Computed values

orthorhombic cesium lithium chloride CsLi2Cl3 (Cmcm)
functional: HSE
computed widest gap in the density of states around E_F: 6.946 eV
computed energy separation between the highest filled and lowest empty states: 6.946 eV

YScIn2N4 (Pmm2)
functional: PET-OMat-S+D3(BJ) (machine-learned potential)
K_0: 170 GPa

Janus SnSSe, two-dimensional crystal, 2L
functional: PBE+D3(BJ)
hole effective mass (harmonic mean over directions): 0.412 m0

tetragonal Tl3GeF7 (P4/mbm)
functional: LDA
remark: doubtful: it includes the strain energy of another functional's geometry
formation enthalpy: -2.23 eV atom⁻¹

cubic potassium manganese chloride K6MnCl8 (Fm-3m)
functional: GGA-PBEsol
remark: doubtful
hole effective mass (harmonic mean over directions): 6.649 m0

tetragonal sodium indium telluride NaInTe2 (I4/mcm), (101) facet, film 8.1 angstroms in thickness
functional: PBEsol+D3(BJ)
electron affinity (EA): 3.74 eV

monoclinic GeP (germanium phosphide) (C2/m), two-dimensional crystal, 2L
functional: HSE
remark: doubtful: the k-mesh, or the interpolation on it, may be too coarse
computed minimum vertical band gap: 1.346 eV
experiment: bulk GeP (C2/m): band gap 0.9 eV

monoclinic ZrTi2FeNi2 intermetallic (P21/m), (010) facet, film 8.2 angstroms in thickness
functional: GGA-PBEsol
remark: doubtful
density of states N(E) averaged over approximately E_F ± 0.2 eV: 0.824 states/eV per atom

Mg3Ni3As4 (R3m), Al substituting for Mg, 1 in 9
functional: GGA-PBEsol
density of states N(E) averaged over approximately E_F ± 0.4 eV: 0.441 states/eV per atom

hexagonal Y4AsPS3 (P-6m2)
functional: PET-OMat-S (machine-learned potential)
mean atomic volume: 25.2 Å³ per atom

tetragonal LiScO2 (lithium scandate) (P41212), (001) facet, film 8.2 angstroms in thickness
functional: r²SCAN
avg. NN distance r_NN: 1.924 Å
slab thickness between the outermost nuclei: 6.645 Å
shortest interatomic distance d_min: 1.852 Å

half-Heusler lanthanum platinum bismuthide (F-43m)
functional: GGA-PBE
mean atomic volume: 28.2 Å³ per atom

WP (tungsten phosphide), (100)-cut slab, thickness ≈ 8 Å, Bi substituted for the outermost P
functional: rSCAN
density of states N(E) averaged over approximately E_F ± 0.2 eV: 0.483 states/eV per atom

tantalum niobium carbide TaNbC, (11-20)-cut slab, thickness ≈ 9 Å, W substituted for the outermost Ta
functional: r²SCAN
density of states N(E) averaged over approximately E_F ± 0.2 eV: 0.646 states/eV per atom

orthorhombic BaCaLi2Zn2 intermetallic (Amm2)
functional: GGA-PBE
density of states N(E) averaged over approximately E_F ± 0.4 eV: 0.697 states/eV per atom

monoclinic hafnium tungsten oxide HfWO4 (P21), (001) facet, film 10.3 angstroms in thickness
functional: PET-OMAD-S (machine-learned potential)
E_surf: 2.11 J m⁻²

TiSi (Cmmm), Ge substituting for Si, 12.5% Ge
functional: LDA
density of states N(E) averaged over approximately E_F ± 0.4 eV: 0.596 states/eV per atom

monoclinic Na4Se5S (Cm)
functional: r²SCAN
mean nearest-neighbour distance of S: 2.258 Å
mean nearest-neighbour distance of Se: 2.340 Å

In2Ga3As5 (Cm)
functional: HSE06+D4
computed widest gap in the density of states around E_F: 0.611 eV
computed energy separation between the highest filled and lowest empty states: 0.611 eV
experiment: Ga0.6In0.4As (alloy, F-43m): band gap 0.9 eV (polycrystal, direct, n-type, extrapolated to 0 K, optical absorption)

tetragonal lanthanum bismuth antimonide La4BiSb (I4mm), neutral antimony vacancy (V_{Sb}), 30-atom supercell, referenced to the pure elements
functional: GGA-PBEsol
remark: doubtful: it includes the strain energy of another functional's geometry
ΔE_f: 4.38 eV

orthorhombic Hf3Si3P8 (Imm2), zirconium substitutional on hafnium (Zr_{Hf}) (site 1 of 2), 1/6 substitution
functional: LDA
density of states N(E) averaged over approximately E_F ± 0.4 eV: 0.350 states/eV per atom

trigonal Ru2CoRh3 intermetallic (P3m1)
functional: PET-OMat-S (machine-learned potential)
K_0: 240 GPa

orthorhombic Cu2SO4 (cuprous sulfate) (Fddd), two-dimensional crystal, 1 monolayer
functional: r2SCAN+D4
cleavage energy: 0.57 J m⁻²

tetragonal lithium indium aluminum sulfide Li2InAlS4 (I-4), neutral lithium vacancy (V_{Li}) (site 2 of 2), 32-atom supercell, referenced to the pure elements
functional: GGA-PBEsol
ΔE_f: 3.94 eV